Calculated properties

We ran LDA on Li2TaNbO6 [R3] (remark: doubtful) and found that its electron effective mass is 1.16 m₀.
We ran r2SCAN on CuAu-ordered copper indium diselenide ((001) in-plane biaxial strain of +1%) and found that its unit-cell parameter a is 4.168 Å, its unit cell dimension c is 5.700 Å, its mass per unit volume is 5.641 g/cm3, its mean nearest-neighbor separation is 2.480 Å, its shortest center-to-vertex distance in the Se coordination polyhedron is 2.432 Å and its first-shell Se bond distance (max.) is 2.625 Å. As measured, unstrained CuInSe2 (chalcopyrite, I-42d) has a density of 5.77 g/cm³.
We ran r2SCAN on ordered Si₀.₅Sn₀.₅ [P6₃mc] (P = 4 GPa) and found that its theoretical smallest direct gap is 0.819 eV.
We ran PBE+D3(BJ) on the niobium titanium sulfide NbTiS₄ [P6̄m2] (sheared by +1.12% between the [112̄0] and [11̄00] axes) and found that its N(E) within ~0.2 eV of EF is 0.532 states/eV per atom, its strain-induced change in total energy is 0.430 meV atom⁻¹ and its shear stress σs is 0.655 GPa.
We ran SevenNet-0 (machine-learned potential) on InGaPAs [R3m] and found that its average volume per atom is 25.0 Å3/atom.
We ran r2SCAN on the barium scandium niobium oxide Ba₂ScNbO₆ [P4/mmm] (under uniaxial strain of +3% in the [110] direction, other dimensions fixed) (remark: doubtful) and found that its hole effective mass (harmonic mean over directions) is 1.677 m₀.
When the platinum palladium nickel silicide Pt₂PdNiSi₄ [Pm] is calculated with MACE-MPA-0 (machine-learned potential), the GH is 70.97 GPa and the Hill Young's modulus EH is 187.1 GPa.
When the indium scandium oxide InSc₃O₆ [Cm] is calculated with MACE-MPA-0 (machine-learned potential), the formation energy from the elements is -3.14 eV/atom.
When AlBN2 [Amm2] (at 4 GPa) is calculated with HSE06@PBE, the theoretical Eg is 3.95 eV.
We ran PBEsol on the cadmium tin sulfide CdSn₄S₅ [I4/mmm] ((001) in-plane biaxial strain of -0.75%) and found that its average volume per atom is 22.8 Å3/atom.
When ordered Ga₀.₅Al₀.₅P [P3m1] (+2.4% (112̄0) biaxial strain, out-of-plane dimension fixed) is calculated with LDA, the hole effective mass (harmonic mean over directions) is 0.277 m₀, the strain-induced change in total energy is 14.94 meV atom⁻¹ and the direction-averaged in-plane stress σip (positive for tension) is 4.771 GPa.
When ordered Hf₀.₂₅Ti₀.₇₅Si₂ [Amm2] is calculated with PET-OMAD-S (machine-learned potential), the average volume per atom is 14.4 Å3/atom.
We ran PET-OMAD-S (machine-learned potential) on xenotime-type lanthanum phosphate (remark: without LO-TO splitting) and found that its highest Γ-point phonon frequency is 988 cm⁻¹. Measurements on LaPO4 (P21/c) find a highest zone-centre phonon of 1092 cm⁻¹ (powder, 295 K, infrared absorption).
We ran PBEsol on ordered Ga₀.₂₅In₀.₇₅Sb [Amm2] (uniaxial strain ε = +3.6% along [010]) and found that its unit-cell parameter a is 4.536 Å, its lattice parameter b is 9.417 Å, its unit cell dimension c is 12.59 Å, its mass per unit volume is 5.565 g/cm3, its mean nearest-neighbor separation is 2.760 Å and its shortest center-to-vertex distance in the Sb coordination polyhedron is 2.714 Å.
When MnTi2O4 [Imm2] is calculated with PBE (remark: doubtful: it includes the strain energy of another functional's geometry), the formation energy from the elements is -2.45 eV/atom.
When In₄GaP₂As₃ [Imm2] ((100) in-plane biaxial strain of +2%) is calculated with PBE, the strain-induced change in total energy is 7.344 meV atom⁻¹ and the direction-averaged in-plane stress σip (positive for tension) is 2.152 GPa.
When the potassium cobalt chloride K₃Co₂Cl₇ [I4/mmm] is calculated with PBE, the formation energy from the elements is -1.24 eV/atom.
We ran PET-OMat-S (machine-learned potential) on the mercury manganese telluride HgMnTe₂ [P3̄m1] and found that its average volume per atom is 29.9 Å3/atom.
When CsLuC2O6 [C2/c] (-1% uniaxial strain along [100]) is calculated with r2SCAN+D4 (remark: doubtful), the hole effective mass (harmonic mean over directions) is 2.941 m₀.
When a 2D sheet of SnSSe is calculated with PBEsol (remark: doubtful), the VBM depth below vacuum is 6.31 eV.
When the lithium iron germanide LiFe₆Ge₄ [R3̄m] is calculated with PBE, the average volume per atom is 13.0 Å3/atom. Experimentally, it has a volume of 13.13 Å³/atom (diffraction).
When the Ag-Ni-Sn compound Ag₅NiSn₂ [Pmm2] (under uniaxial strain of +2% in the [100] direction, other dimensions fixed) is calculated with PET-OMat-S (machine-learned potential), the strain-induced change in total energy is 2.586 meV atom⁻¹ and the uniaxial stress σ (positive in tension) is 2.195 GPa.
When the yttrium scandium indium nitride Y₂ScInN₄ [R3m] (-4.5% (0001) biaxial strain, out-of-plane dimension fixed) is calculated with PBEsol, the electron effective mass is 0.32 m₀.
When the Co-Pt-Cu compound CoPt₂Cu [P2/m] is calculated with PBEsol, the mass per unit volume is 16.04 g/cm3, the mean nearest-neighbor separation is 2.617 Å, the unit-cell parameter a is 4.528 Å, the lattice parameter b is 2.676 Å, the unit cell dimension c is 4.687 Å and the conventional unit cell angle β is 110.8 deg.
When GeSi3O8 [C2/m] is calculated with r2SCAN+D3(BJ), the theoretical Eg is 4.33 eV.
When Fe2CoNi [R-3m] is calculated with PET-OMat-S (machine-learned potential), the GH is 47.84 GPa, the Hill Young's modulus EH is 131.0 GPa, the single-crystal elastic constant C11 is 255.9 GPa, the single-crystal elastic constant C12 is 135.1 GPa, the single-crystal elastic constant C13 is 96.72 GPa and the single-crystal elastic constant C33 is 331.6 GPa.
When aluminum nitride [P6₃/mmc] (under uniaxial strain of +1.5% in the [112̄0] direction, other dimensions fixed) is calculated with PBE (remark: doubtful), the electron effective mass is 0.31 m₀.
We ran WC on the zirconium molybdenum nitride ZrMoN₂ [P6̄m2] and found that its single-crystal elastic constant C13 is 124.1 GPa, its single-crystal elastic constant C33 is 535.1 GPa, its single-crystal elastic constant C44 is 78.89 GPa, its isotropic Poisson ratio (VRH) is 0.372, its longitudinal sound speed in the polycrystalline material is 6.956 km s⁻¹ and its polycrystalline transverse sound velocity is 3.138 km s⁻¹.
We ran LDA on a 2D sheet of In₄Te₂SeS (remark: doubtful) and found that its VBM depth below vacuum is 5.40 eV.
When In2Ga3AlN6 [Cm] (+0.75% biaxial strain in the (100) plane) is calculated with PBEsol, the theoretical Eg is 0.61 eV.
When the tantalum tungsten vanadium carbide Ta₂W₃VC₆ [Cm] ((010) in-plane biaxial strain of -3%) is calculated with PBEsol, the theoretical Eg is 0.00 eV.
When cubic zinc telluride (+2.4% (001) biaxial strain, out-of-plane dimension fixed) is calculated with PBEsol, the strain-induced change in total energy is 10.04 meV atom⁻¹ and the direction-averaged in-plane stress σip (positive for tension) is 2.390 GPa.